Calculated properties

DFT (PBEsol) predicts that BaAg3Ga [I4mm] has a ΔE_f of -0.22 eV atom⁻¹.
DFT (PBEsol) predicts that ordered Sn1.5Ge1.5Pb [R3m, no. 160] has a lattice parameter a of 4.471 Å, a c-axis length of 43.98 Å, a density of 6.467 g/cm^3, an average nearest-neighbour interatomic distance of 2.649 Å and an average nearest-neighbor distance around Ge (CN = 4) of 2.678 Å.
DFT (PBEsol) predicts that ScCo2Al [Fm-3m, no. 225] has a volume of 12.8 Å³/atom.
hybrid DFT (HSE06) predicts that TaGe [Cmmm, no. 65] has a density of states within about 0.4 eV of the Fermi energy of 0.509 states/eV per atom.
As measured, unstrained Ba2LaRuO6 (P-1) has an ordered moment of 1.96 μB (powder, for Ru, neutron diffraction). DFT (r2SCAN) predicts that Ba2LaRuO6 [R-3, no. 148] (under biaxial strain of +1.5% in the (0001) plane) (remark: not the ground state) has a highest spin magnetic moment among all atomic sites of 1.826 μ_B, an E(ε) − E(0) of 4.240 meV/atom and an average in-plane stress (tensile positive) of 2.897 GPa.
HISS gives MnCr2SnO6 [R3] a calculated energy band gap of 4.53 eV.
DSH gives ordered MgSe0.25Te0.75 [R3m, no. 160] a calculated min. direct gap of 3.539 eV.
hybrid DFT (HSE06) predicts that Hf2TaCN2 [I4mm, no. 107] (same cell size and shape as Hf2ZrCN2) has a density of states within about 0.2 eV of the Fermi energy of 0.244 states/eV per atom.